[DFT (r2SCAN)] AlB2-type ZrB2: volume = 10.3 Å³ per atom [experiment: volume 10.18 Å³/atom (diffraction)]
[r²SCAN+rVV10] Cd5Te4Cl2 in C2, no. 5: volume = 31.7 Å³ per atom
[r²SCAN+rVV10] Cs3Sb2Br9 in P-3m1, no. 164: formation energy = -1.35 eV per atom
[r²SCANh] NbMoO6H in Pc, no. 7: theoretical least direct gap = 3.87 eV, density = 4.34 g/cm³
[DFT (PBEsol)] Mg3BaTe in P-6m2, no. 187, wavelength: 532, thickness: 10: chroma C* = 6, share of sunlight that a flat surface absorbs = 43 %, transmittance of daylight through a film 10 nm thick = 38 %, width of the hyperbolic range of photon energy = 0.00 eV, contrast of the reflectance between polarisations at 532 nm = 11 points
[hybrid DFT (HSE06)] SrSeO3 in P21/m: theoretical band gap = 5.11 eV
[r²SCAN+rVV10] InSb2Se4Cl in C2/m, no. 12: theoretical Kane energy of the transition across the least direct gap = 0.06 eV
[DFT (r2SCAN)] Hf2Si2SeS in P4mm: formation energy = -1.17 eV per atom
[r²SCAN+rVV10] CoSrGe in P4/nmm, no. 129: largest atomic moment = 1.38 μB, magnetisation = 0.00 T, size of the spin polarisation at Fermi level = 0.0 %, lead of parallel spins over the best other order = -29 meV per magnetic atom
[DFT (r2SCAN)] rock-salt ZrH: net magnetic moment = 0.00 μB per atom
[DFT (r2SCAN)] Cu2Yb in Imma, no. 74: formation energy = -0.22 eV per atom
[r²SCAN+rVV10] NbTlOF4 in P2_1/c, no. 14: net magnetic moment = 0.00 μB per atom
[G0W0 from r²SCAN (with r²SCAN's spin-orbit coupling added)] BaCsSb in Pnma, no. 62: theoretical least direct gap by G0W0 with spin-orbit coupling = 2.21 eV, theoretical excess of the least direct gap over the band gap by G0W0 with spin-orbit coupling = 0.00 eV
[DFT (r2SCAN)] Fe3AlH in Pm-3m: energy above competing phases = 26 meV/atom, states at Fermi level = 0.45 per eV per atom
[hybrid DFT (HSE06)] CdSiN2 in I-42d: formation energy = -0.60 eV per atom
[r²SCAN+rVV10] TaInF6 in R-3, no. 148: net magnetic moment = 0.00 μB per atom
[r²SCAN+rVV10] In4CdI2Br4 in P4/mnc, no. 128: formation energy = -0.72 eV per atom
[DFT (r2SCAN)] YNa3F6 in P2_1, no. 4: formation energy = -3.52 eV per atom
[DFT (r2SCAN)] Sn2AlY5 in Cmcm, no. 63: net magnetic moment = 0.00 μB per atom
[DFT (r2SCAN)] rutile TiO2 in P42/mnm: electronic permittivity = 7.00, lowest optical vibration = 75 cm⁻¹, highest vibration at Γ, with the longitudinal shift = 811 cm⁻¹, largest principal refractive index = 2.80, largest principal Born charge of Ti = 7.48 e [experiment: electronic permittivity 7.3 (rutile, square of refractive index)]
[DFT (r2SCAN)] In5HgPt6 in Imm2, no. 44: density = 13.09 g/cm³, energy above competing phases = 28 meV/atom, cohesive energy = 4.41 eV/atom, states at Fermi level = 0.30 per eV per atom
[Boltzmann equation in PET-OMat (on a structure that the potential relaxed and DFT didn't)] Bi3Ni3Ti2K in Imm2, no. 44, temperature: 300: free path beyond which half of the heat is carried at 300 K by the Boltzmann equation in a learned potential = 20.1 nm
[hybrid DFT (HSE06)] Ca3B3H12As in P-43m, no. 215: theoretical least direct gap = 2.36 eV
[optB88-vdW] Sn2LiRbP2 in P-3m1, no. 164: formation energy = -0.35 eV per atom
[r²SCAN+rVV10] MgCa4Li5As5 in R3m, no. 160: volume = 20.2 Å³ per atom
[DFT (PBE)] HfZnCu2Te4 in P-42m, no. 111: electronic permittivity = 8.36, lowest optical vibration at Γ = 56 cm⁻¹, highest vibration at Γ, with the longitudinal shift = 206 cm⁻¹, polar coupling factor 1/ε∞ − 1/ε0 = 0.0121
[DFT (r2SCAN)] Ni5LaH3 in P6mm, no. 183 (remark: the magnetic order is undecided): net magnetic moment = 0.00 μB per atom
[DFT (r2SCAN)] HgAg in P-6m2, no. 187: volume = 19.9 Å³ per atom
[DFT (r2SCAN)] costibite CoSbS: formation energy = -0.36 eV per atom
[r²SCAN, of the electrons alone, at long wavelengths] AuTlCl4 in P4/mcc, no. 124: birefringence = 0.460, refractive index = 2.225
[DFT (r2SCAN)] malayaite (SnCaSiO5): density = 4.52 g/cm³, energy above competing phases = -3 meV/atom, cohesive energy = 5.78 eV/atom [experiment: density 4.3 g/cm³ (malayaite)]
[DFT (r2SCAN)] Au5Ca in F-43m, no. 216: resistivity at 300 K = 31.1 μΩ cm